Calculated properties

Compound & Symmetry & Method & Computed band gap [eV] & experimental value \\
\hline
GaLuO₃ & P6₃cm, hexagonal & r2SCAN0 & 5.8 & - \\
Sc₂Cu₂Sr₃O₅S₂ & I4/mmm, tetragonal & r2SCANh & 3.0 & band gap 3.3 eV (polycrystal, 295 K, diffuse reflectance) \\